When HgIn2Se4 (I-4) is measured, the band gap is 1.58 eV (experimental column of Table 2). With r2SCAN0, we obtain for HgIn2Se4 in I-4 (on the r2SCAN+rVV10 structure) a theoretical direct gap Eg^dir of 2.28 eV.
With HSE06, we obtain for EuZn2P2 in P-3m1 a theoretical direct gap Eg^dir of 1.40 eV.
When NiCl2 (R-3m) is measured, the band gap is 4.7 eV (single crystal, 100 K, photoconductivity). Calculations on CdCl2-type NiCl2 with r2SCAN0 yield a theoretical direct gap Eg^dir of 6.04 eV.
With an optimally tuned hybrid with spin-orbit coupling, we obtain for InI in Cmcm (on the r2SCAN+rVV10 structure) a theoretical direct gap Eg^dir of 1.72 eV.
Calculations on Th3N4 in R-3m with r2SCAN0 yield a theoretical direct gap Eg^dir of 3.77 eV.
Calculations on Na2Te in Fm-3m with PBE+D3 yield a theoretical direct gap Eg^dir of 2.21 eV.
Experiment gives HoMnO3 (P63cm) an optical gap of 1.35 eV (powder, absorption edge). With PBE+D3, we obtain for hexagonal HoMnO3 in P63cm (remark: 4f levels left out) a theoretical direct gap Eg^dir of 0.64 eV.
Measurements on CdCl2 (R-3m) find a band gap of 6.4 eV (single crystal, near-normal-incidence reflectance). Calculations on CdCl2 in R-3m with HSE06 yield a theoretical direct gap Eg^dir of 5.13 eV.
Calculations on thenardite-type Cd2SiO4 with RPBE yield a theoretical direct gap Eg^dir of 1.57 eV.
With r2SCANh, we obtain for AlCl3 in C2/m a theoretical direct gap Eg^dir of 6.84 eV.
Experiment gives Cu2ZnGeSe4 (I-4) a band gap of 1.38 eV (powder, diffuse reflectance). Calculations on kesterite Cu2ZnGeSe4 with r2SCANh yield a theoretical direct gap Eg^dir of 1.02 eV.
Experiment gives Hg3Se2Br2 (C2/m) a band gap of 2.22 eV (direct). With DD-RSH-CAM with spin-orbit coupling, we obtain for Hg3Se2Br2 in C2/m (on the r2SCAN+rVV10 structure) a theoretical direct gap Eg^dir of 3.02 eV.
With G0W0@HSE06, we obtain for anosovite-type Ta3N5 (on the r2SCAN structure) a theoretical direct gap Eg^dir of 2.66 eV.
With HSEsol, we obtain for HoPO4 in I41/amd (remark: 4f levels left out) a theoretical direct gap Eg^dir of 8.13 eV.
When Tl3VS4 (I-43m) is measured, the band gap is 1.76 eV (cubic, photoconductivity). Calculations on Tl3VS4 in I-43m with rev-vdW-DF2 yield a theoretical direct gap Eg^dir of 1.90 eV.
Measurements on Rb3Sb2Br9 (P-3m1) find an optical gap of 2.48 eV (at an unstated temperature). With G0W0@PBE, we obtain for Rb3Sb2Br9 in P-3m1 (on the r2SCAN+rVV10 structure) a theoretical direct gap Eg^dir of 3.00 eV.
In the lab, CsGeB3O7 (Pna21) shows a band gap of 5.76 eV. Calculations on CsGeB3O7 in Pna21 (on the r2SCAN structure) with HSE06 with spin-orbit coupling yield a theoretical direct gap Eg^dir of 6.72 eV.
Measurements on Mg2GeSe4 (Pnma) find a band gap of 2.02 eV (orthorhombic, single crystal). With LAK, we obtain for Mg2GeSe4 in Pnma (on the r2SCAN structure) a theoretical direct gap Eg^dir of 2.32 eV.
Measurements on CaAlSiN3 (Cmc21) find an optical gap of 5.3 eV (powder, absorption edge, approximate, diffuse reflection). Calculations on CaAlSiN3 in Cc with PBEsol yield a theoretical direct gap Eg^dir of 3.35 eV.
With HSE06, we obtain for Na2O2 in P-62m a theoretical direct gap Eg^dir of 4.41 eV.
Experimentally, Li4GeS4 (Pnma) has a band gap of 4.13 eV (orthorhombic). With B3LYP, we obtain for thio-LISICON Li4GeS4 a theoretical direct gap Eg^dir of 4.08 eV.
In the lab, ZrSe2 (P-3m1) shows a smallest direct gap of 1.61 eV. With BEEF-vdW, we obtain for CdI2-type ZrSe2 a theoretical direct gap Eg^dir of 1.14 eV.
When CdS (F-43m) is measured, the band gap is 2.53 eV (zincblende). With HSEsol, we obtain for zinc-blende CdS in F-43m a theoretical direct gap Eg^dir of 2.03 eV.
In experiments on PbCu2O2 (C2/c), the band gap is 1.7 eV (powder, optical measurement). Calculations on PbCu2O2 in C2/c with vdW-DF-cx yield a theoretical direct gap Eg^dir of 0.75 eV.
Measurements on Ba3Zr2S7 (P42/mnm) find a band gap of 1.28 eV (single crystal, 295 K, photoluminescence peak). With r2SCAN0, we obtain for Ba3Zr2S7 in P42/mnm (on the r2SCAN+rVV10 structure) a theoretical direct gap Eg^dir of 2.54 eV.
Calculations on SrBi2O6 in P-31m (on the r2SCAN structure) with an optimally tuned hybrid with spin-orbit coupling yield a theoretical direct gap Eg^dir of 3.45 eV.
Calculations on KAg2SbS4 in I-42m with HSE06, corrected for spin-orbit coupling yield a theoretical direct gap Eg^dir of 2.36 eV.
Calculations on rhombohedral CsGeCl3 with BEEF-vdW yield a theoretical direct gap Eg^dir of 2.44 eV.
Calculations on K3CdB5O10 in P21/c (on the r2SCAN structure) with CAM-B3LYP yield a theoretical direct gap Eg^dir of 8.83 eV.
With r2SCAN0, we obtain for Cs2Sb in Pnma a theoretical direct gap Eg^dir of 1.59 eV.
With LC-ωPBE, we obtain for NiTa2O6 in P42/mnm (on the r2SCAN+U structure) a theoretical direct gap Eg^dir of 9.95 eV.
When NaSb (P21/c) is measured, the band gap is 0.82 eV. Calculations on NaSb in P21/c (on the r2SCAN+rVV10 structure) with QSGW yield a theoretical direct gap Eg^dir of 1.49 eV.